Computed values

rev-vdW-DF2 gives a sheet of GeSb2Te4 (R3m) (1 layer) (remark: doubtful) an ionization potential of 4.76 eV.

HSE06@PBE predicts that the (010) face of yttrium tantalate (YTaO4) (P21/c, monoclinic) (4.9 Å film) has a conduction band minimum below the vacuum level of 2.76 eV.

MACE-MPA-0 (machine-learned potential) predicts that SnTiPbSrO6 (F-43m, cubic) (remark: doubtful: the cell and its end members may not have kept one structure) has an alloy formation enthalpy from the Fm-3m parent compounds Pb2TiSnO6 and Sr2TiSnO6 of -6.754 meV/atom.

PBEsol predicts that the ordered Cd0.8Zn0.2S0.4Se0.6 (100) surface (Imm2, orthorhombic) (4.2 Å film) has an ionization potential of 5.84 eV.

PBEsol gives CoPtAl2 (Pmc21) an electronic density of states near the Fermi level (within about 0.2 eV) of 0.584 states/eV per atom.

PBEsol predicts that the MgAs2O6 (100) surface (P42/mnm, tetragonal) (6.7 Å film) has an ionization potential of 8.35 eV.

HSE06 predicts that the (100) surface of BiSbSe3 (Pnma) (17.4 Å film) has a calculated bandgap energy of 1.47 eV.

PBEsol predicts that the (11-20) surface of Ga2NAs (P3m1) (7.2 Å film) has a calculated direct gap Eg,dir of 0.749 eV.

PBE gives L12 Ni3Fe (Pm-3m) a lattice constant a of 3.543 Å. In the lab, it shows a = 3.54 Å (L1_2).

PET-OMat-S (machine-learned potential) gives gadolinium nitride (GdN) (Fm-3m, cubic) a cell volume per atom of 15.5 Å³ per atom. Experimentally, it has a volume of 15.62 Å³/atom (diffraction).

PBEsol predicts that the (110) surface of Zn2SO (P4/mmm) (9.5 Å film) has a conduction band minimum below the vacuum level of 4.90 eV.

PBEsol predicts that the TiCrN2 (110) surface (P4/mmm, tetragonal) (4.2 Å film) has an electronic density of states near the Fermi level (within about 0.2 eV) of 0.515 states/eV per atom, a spin polarization near EF of 16.94 % and a maximum spin magnetic moment on a single atom of 1.903 Bohr magnetons.

HSE06@PBE predicts that the ordered Cs0.5Rb0.5Cl (10-10) surface (P-3m1, trigonal) (4.0 Å film) has a conduction band minimum below the vacuum level of 1.32 eV.

PW91 predicts that the (111) surface of Co (Fm-3m) (16.0 Å film) has a workfunction of 5.11 eV. In the lab, Co (fcc, Fm-3m) shows a work function of 5 eV.

PET-OMat-S (machine-learned potential) predicts that Ti2ZrN3 (Immm, orthorhombic) has a cell volume per atom of 10.5 Å³ per atom.

PBE gives the (010) face of gallium niobate (GaNbO4) (Cmmm, orthorhombic) (10.0 Å film) a conduction band minimum below the vacuum level of 5.68 eV.

PBE gives the (110) surface of Mg4ZnO5 (C2/m) (11.3 Å film) a conduction band minimum below the vacuum level of 3.26 eV.

PBEsol predicts that ordered InAl0.5Ga0.5O3 (R3, rhombohedral) has a D_calc of 6.587 g/cc, a mean nearest-neighbor separation of 1.958 Å, a lattice constant a of 5.209 Å, a length of lattice vector c of 13.59 Å, a mean bond length at the Ga site for 6-fold coordination of 2.021 Å and a mean bond length at the Al site for 6-fold coordination of 1.943 Å.

rev-vdW-DF2 gives a Zn_Sb center in YGe2SbTe5 (P3m1, trigonal) (1 in 4) a lattice constant a of 4.241 Å, a length of lattice vector c of 17.41 Å, an average distance from the dopant site to its 6 nearest neighbors of 3.141 Å and a per-atom volume change ΔV/V0 of -0.485 %.

PET-MAD-S 1.6 (machine-learned potential) predicts that Cd6S4TeSe (Cm, monoclinic) has a θD^el of 257.0 K.

r2SCAN+D3(BJ) predicts that a nanosheet of GeSSe (P3m1, trigonal) (3 layers) has a cleaving energy of 0.34 J/m².

HSE06@PBE gives the rutile germanium dioxide (100) surface (P42/mnm, tetragonal) (8.9 Å film) a calculated bandgap energy of 3.87 eV. In experiments on bulk GeO2 (rutile, P42/mnm), the band gap is 4.68 eV (10 K, optical absorption).

AM05 gives the CoFe2 (010) surface (Fmmm, orthorhombic) (7.9 Å film) an electronic density of states near the Fermi level (within about 0.2 eV) of 0.935 states/eV per atom, a spin polarization near EF of -50.69 % and a maximum spin magnetic moment on a single atom of 2.715 Bohr magnetons.

PBEsol gives the Mo2Ti (001) surface (Fmmm, orthorhombic) (6.6 Å film) an electronic density of states near the Fermi level (within about 0.2 eV) of 1.165 states/eV per atom.